Crystal & Space group & Case & Method & Average volume per atom [Å^3/atom] & expt. \\
\hline
Pt3Sb4Sr2Zr & P-4m2, no. 115 & - & HSE06 hybrid DFT & 24.2 & - \\
FeLaO6Ru2 & R3, no. 146 & - & r2SCAN meta-GGA & 11.6 & - \\
CaCuGa2Pd & I-4m2, no. 119 & - & r2SCAN meta-GGA & 18.5 & - \\
rutile O2W & P42/mnm, no. 136 & at 1.5 GPa & DFT-LDA & 10.8 & O2W (P21/c) at ambient pressure: volume 11.09 Å³/atom (diffraction) \\
K4CdZnSn2 & C2/m & C2/m order with 33% unlike pairs & r2SCAN meta-GGA & 36.6 & - \\
tetragonal scheelite BiO4V & - & -2% uniaxial strain along [001] & HSE06 hybrid DFT & 12.6 & unstrained BiO4V (Pbcn): volume 13.51 Å³/atom (diffraction) \\
Sc2SeSi & R-3m, no. 166 & +3% uniaxial strain along [11-20] & r2SCAN meta-GGA & 21.0 & - \\
AgCo4Ti5 & P4/mmm, no. 123 & - & SevenNet-0 (machine-learned potential) & 14.1 & - \\
AuBiSr & P63/mmc, no. 194 & - & vdW-DF3-opt2 & 29.4 & volume 28.80 Å³/atom (diffraction) \\
CdAg3 & P63/mmc & +1.5% biaxial strain in the (0001) plane & CHGNet 0.3.0 (machine-learned potential) & 18.9 & - \\
Au2NpSi2 & I4/mmm, no. 139 & - & MACE-MPA-0 (machine-learned potential) & 18.7 & volume 18.44 Å³/atom (diffraction) \\
Mg3Te4Y & Cmmm, no. 65 & +3% biaxial strain in the (001) plane & DFT-LDA & 27.2 & - \\